Benchmark for alpha-Ce2S3

Density. Calculations give 5.14 g/cm³ with DFT-r2SCAN. In the lab it is 5.18 g/cm³ (α), 4.95 g/cm³ (α, pycnometry) and 5.15 g/cm³ (type A).

Volume. Calculations give 24.31 Å³/atom with DFT-r2SCAN. In the lab it is 24.27 Å³/atom (diffraction).